{"compound": "Sn5Si6", "space_group": "C2/c", "method": "PBE", "remark": "doubtful: it includes the strain energy of another functional's geometry", "formation energy [eV/atom]": 0.35}
{"compound": "MnBi2Se4", "system": "2D form", "method": "HSE06", "ionization potential (IP) [eV]": 5.78}
{"compound": "AuGaTe2", "space_group": "P-3m1", "system": "on the lattice of AuAlTe2", "method": "r2SCAN", "mean nearest-neighbour (NN) spacing [Å]": 2.901, "avg. NN distance at the Ga site (6 neighbors) [Å]": 2.923}
{"compound": "ordered NiGe0.25Si0.75", "space_group": "Pm", "method": "r²SCAN+rVV10", "electronic DOS in a window of about ±0.2 eV centered on the Fermi energy [states/eV per atom]": 0.247}
{"compound": "LaLuTaNbO8", "space_group": "P2", "system": "ε_biax = +2% in the (010) plane, all other strains zero", "method": "LAK", "directionally averaged hole effective mass (harmonic mean) [mₑ]": 2.148}
{"compound": "ordered Mg0.75Hg0.25F2", "space_group": "Pmmm", "method": "LDA", "remark": "doubtful", "lowest optical phonon frequency at Γ (imaginary shown as negative) [cm^-1]": -77.89}
{"compound": "Cu2NCl", "space_group": "C2", "method": "PBEsol", "volume [A^3/atom]": 16.0}
{"compound": "CaCuOTe", "space_group": "Cmcm", "method": "PBE", "ρ [g/cm^3]": 5.496, "mean nearest-neighbour (NN) spacing [Å]": 2.290, "unit-cell edge length a [Å]": 3.491, "b lattice parameter [Å]": 14.62, "unit-cell parameter c [Å]": 5.855, "avg. NN distance at the Te site (2 neighbors) [Å]": 2.531}
{"compound": "Ga4PBi2Sb", "space_group": "I-42m", "method": "PBEsol", "formation energy [eV/atom]": -0.06}
{"compound": "L10 NiFe", "space_group": "P4/mmm", "system": "at 6 GPa", "method": "PBEsol", "ΔV/V0 [%]": -2.748}
{"compound": "tetragonal Sr3Ru2O7", "method": "MACE-MPA-0 (machine-learned potential)", "volume [A^3/atom]": 13.5, "measured": "volume = 12.96 Å³/atom (diffraction)"}
{"compound": "La2FeScO6", "space_group": "R-3", "method": "PBE", "remark": "not the ground state", "lowest optical phonon frequency at Γ (imaginary shown as negative) [cm^-1]": -34.47}
{"compound": "ScTaSb2Cl2", "space_group": "P2/m", "method": "r²SCAN+D3(BJ)", "electronic DOS in a window of about ±0.2 eV centered on the Fermi energy [states/eV per atom]": 0.395}
{"compound": "Ga4Se3S", "space_group": "P3m1", "system": "-1% biaxial strain in the (0001) plane", "method": "PBE+D3(BJ)", "calculated lowest direct bandgap [eV]": 1.138}
{"compound": "In5TlBi6", "space_group": "P-4m2", "method": "PET-MAD-S 1.6 (machine-learned potential)", "volume [A^3/atom]": 30.8}
{"compound": "Ag6Cr2O8BrCl", "space_group": "P4mm", "method": "revTPSS", "calculated bandgap [eV]": 0.81}
{"compound": "ordered Ba0.75Sr0.25Si2", "space_group": "R32", "system": "ε_biax = +1.6% in the (11-20) plane, all other strains zero", "method": "PET-OMat-S (machine-learned potential)", "strain energy Es [meV/atom]": 4.679, "mean biaxial stress (tension positive) [GPa]": 1.805}
{"compound": "Ba2SrZr2SnO9", "space_group": "P3m1", "system": "biaxially strained by +1% in the (0001) plane", "method": "rigid-ion Morse (force field)", "strain energy Es [meV/atom]": 2.695, "mean biaxial stress (tension positive) [GPa]": 2.960}
{"compound": "ordered InP0.5As0.5", "space_group": "P-4m2", "method": "B3LYP", "calculated bandgap [eV]": 1.09}
{"compound": "WMoS3Se", "space_group": "P3m1", "system": "biaxially strained by +1.6% in the (0001) plane", "method": "PBE+D3(BJ)", "calculated lowest direct bandgap [eV]": 0.945}
{"compound": "Hf2CN", "space_group": "R-3m", "system": "biaxially strained by -0.5% in the (0001) plane", "method": "PBEsol", "unit-cell edge length a [Å]": 3.206, "unit-cell parameter c [Å]": 31.59, "ρ [g/cm^3]": 13.57, "mean nearest-neighbour (NN) spacing [Å]": 2.250, "shortest C–neighbor distance in the first coordination shell [Å]": 2.242, "maximum first-shell bond length around carbon [Å]": 2.295}
{"compound": "Pt2S2SeTe", "space_group": "Cm", "method": "LDA", "volume [A^3/atom]": 19.1}
{"compound": "ordered InSb0.75P0.25", "space_group": "P-43m", "method": "PBE", "remark": "without LO-TO splitting", "maximum zone-center phonon frequency (no LO-TO splitting) [cm^-1]": 258}
{"compound": "GeHf3O8", "space_group": "R3m", "method": "MACE-MPA-0 (machine-learned potential)", "volume [A^3/atom]": 28.1}